Calculated properties

Within LDA, GaSb is found to have a Vickers hardness (empirical estimate) of 5.057 GPa, a longitudinal speed of sound in a polycrystal of 4.195 km/s, a transverse speed of sound in a polycrystal of 2.419 km/s and an elastic Debye temperature of 264.0 K. In experiments on it, the Knoop hardness is 4.4 GPa, the longitudinal speed of sound is 4.3 km/s, the transverse speed of sound is 2.52 km/s and the Debye temperature is 265 K (bulk value).
Within PBEsol, HfZr2CN2 [P3m1] (uniaxial strain ∥ [0001]: -1.2%) is found to have a volume of 12 Å³ per atom.
InGaP2 [P3m1] was studied in PBEsol, where its lowest optical phonon at the zone centre (negative if imaginary) equals 59.99 cm⁻¹.
Within PBEsol, TiRu2NbO8 [Cmmm] is found to have a net magnetic moment of 0.1 μB per atom.
Within PBEsol, Ta [Im-3m] is found to have a bulk modulus of 208 GPa. Experiment gives it a bulk modulus of 190 GPa (298 K).
Within MACE-MPA-0 (machine-learned potential), Zn2SSe [P3m1] ((0001) plane strained biaxially by -4.5%, remaining dimensions unchanged) is found to have an energy relative to the unstrained cell of 47.28 meV/atom and a mean in-plane stress, positive in tension of -8.458 GPa.
Hf6MoGa2 [P-62m] was studied in PET-OMat-S (machine-learned potential), where its elastic constant C44 equals 66.43 GPa, its Poisson's ratio (Hill average) equals 0.382, its longitudinal speed of sound in a polycrystal equals 3.538 km/s, its transverse speed of sound in a polycrystal equals 1.545 km/s and its elastic Debye temperature equals 190.6 K.
YNbO4 [P-4m2] was studied in MACE-MPA-0 (machine-learned potential), where its volume equals 12 Å³ per atom. Experiment gives YNbO4 (C2/c) a volume of 12.22 Å³/atom (diffraction).
Within PBE, Si2N2O [Cmc21] (+2.4% uniaxial strain along [010]) is found to have a calculated smallest direct gap of 4.849 eV.
γ-In2S3 [P-3m1] (+2% biaxial strain in the (0001) plane) was studied in PBE+D3(BJ), where its strain normal to the (0001) plane equals -1.680 %.
Nb2C [Pnma] (uniaxial strain ∥ [010]: -0.8%) was studied in PBEsol, where its density of states within about 0.4 eV of the Fermi level equals 0.431 states/eV per atom, its energy relative to the unstrained cell equals 1.115 meV/atom and its uniaxial stress, positive in tension equals -3.107 GPa.
Within PBE0@PBE, InAlS3 [R3c] ((0001) in-plane biaxial strain of -1%) is found to have a calculated band gap of 3.4 eV.
Mn2CoPd [P-6m2] was studied in PBE (remark: not the ground state), where its formation energy equals 0.1 eV per atom.
Re3Mn3In2C2 [P4mm] ((110) in-plane biaxial strain of +1%) was studied in PBEsol (remark: not the ground state), where its density of states within about 0.2 eV of the Fermi level equals 0.906 states/eV per atom, its spin polarisation near the Fermi level equals -2.09 %, its largest spin moment on one atom equals 2.103 μB, its energy relative to the unstrained cell equals 1.635 meV/atom and its mean in-plane stress, positive in tension equals 2.118 GPa.
Within r2SCAN, Li2ZnFeF7 [Ima2] is found to have a net magnetic moment of 0.0 μB per atom.
A nanosheet of CoC2N2S2 (in-plane uniaxial ε = +3%, ⊥ shortest lattice translation) was studied in PBE, where its lowest optical phonon at the zone centre (negative if imaginary) equals 21.64 cm⁻¹.
Within HSE06, ScGa2N3 [Imm2] is found to have a calculated band gap of 3.7 eV.
KScRu2O6 [Amm2] was studied in PBEsol, where its density of states within about 0.2 eV of the Fermi level equals 0.655 states/eV per atom, its spin polarisation near the Fermi level equals 15.48 % and its largest spin moment on one atom equals 0.370 μB.
Within TPSS, Cr2PAs [Pmn2_1] is found to have a net magnetic moment of 0.4 μB per atom.
Within vdW-DF, AlInGa2O6 [P-3m1] is found to have a volume of 12 Å³ per atom.
Within AM05, AlN is found to have a volume of 11 Å³ per atom. Experimentally, AlN (P63mc) has a volume of 10.43 Å³/atom (diffraction).
Within RPBE, a nanosheet of CaCdCl4 (in-plane uniaxial ε = -1.5%, ⊥ shortest lattice translation) is found to have an ionization potential of 8.0 eV.
RhCuAl4 [I422] (+2% uniaxial strain along [110]) was studied in PBE, where its lattice constant a equals 6.078 Å, its lattice constant c equals 5.035 Å, its density equals 4.902 g/cm³, its mean distance to the nearest neighbour equals 2.572 Å, its shortest distance from Rh to its first shell of neighbours equals 2.517 Å and its longest distance from Rh to its first shell of neighbours equals 2.617 Å.
Within PBEsol, orthorhombic BaTiO3 ((010) in-plane biaxial strain of +1.5%) is found to have a volume of 13 Å³ per atom. Measurements on unstrained BaTiO3 (Amm2) find a volume of 12.87 Å³/atom (diffraction).